First-principles data

| crystal | space group | case | theory | remark | result | measured |
|---|---|---|---|---|---|---|
| Fe3C | - | film, in (100) orientation,, approx. thickness 8 Å, Ru instead of the outermost Fe | r2SCAN | - | magnetization M 1.59 μB/atom | - |
| HfNbCN | R3m | Bi replacing Nb (BiNb), on 1 of 7 sublattice sites | PBEsol | doubtful: it includes the strain energy of another functional's geometry | ΔE_sub 6.58 eV | - |
| EuSrAsI | R3m | - | PET-OMat-S (machine-learned potential) | - | bulk modulus K 26 GPa | - |
| MgGeO3 | R32 | - | MACE-MPA-0 (machine-learned potential) | - | E_form -2.22 eV atom⁻¹ | MgGeO3 (phase not stated): formation enthalpy = -1208.3 kJ/mol (298 K) |
| InGaAl2O6 | Cm | neutral Al-site vacancy (VAl) (site 2 of 2), 30-site supercell, all Δμ = 0 relative to the elemental phases | MACE-MPA-0 (machine-learned potential) | doubtful: it relaxed to a cell whose proportions differ from the given one's by over 8% | formation enthalpy 11.16 eV | - |
| TaSbV2O10 | P4 | neutral O vacancy (site 3 of 4), 28-atom cell | PBEsol | - | average displacement of first-nearest-neighbor atoms away from the defect site 0.132 Å; largest displacement of a host atom 0.589 Å | - |
| ordered GaSe0.5S0.5 | P3m1 | freestanding sheet, number of layers: 1 | HSE06@PBE | doubtful | ionization potential 6.71 eV | - |
| rock-salt HfC | Fm-3m | - | CHGNet 0.3.0 (machine-learned potential) | - | bulk modulus K 238 GPa | bulk modulus = 241 GPa (298 K) |
| ZrNb2C3 | Immm | - | PET-MAD-S 1.6 (machine-learned potential) | - | E_form -0.81 eV atom⁻¹ | - |
| GaAlNAs | Pm | S substituting for As (next to 3 Al and 1 Ga), 12.5% S | PBEsol | - | density of states within about 0.4 eV of the Fermi energy 0.080 states/eV per atom | - |
| alpha-ThSi2-type LaSi2 | - | - | PBEsol | - | lattice parameter a 4.279 Å; cell length c 13.78 Å; ρ_calc 5.135 g/cm³; average nearest-neighbor distance 2.604 Å; minimum interatomic distance 2.345 Å | a = 4.3, c = 13.84 Å, density = 4.95 g/cm³ (ThSi2 type, X-ray density) |
| ordered Ge0.2Si0.8 | R-3m | P replacing Si (PSi) (site 2 of 4), on 1 of 24 sublattice sites | PBE | - | lattice parameter a 3.906 Å; cell length c 47.67 Å; average distance from the dopant site to its 4 nearest neighbors 2.370 Å; atomic volume change ΔΩ/Ω0 -0.668 % | - |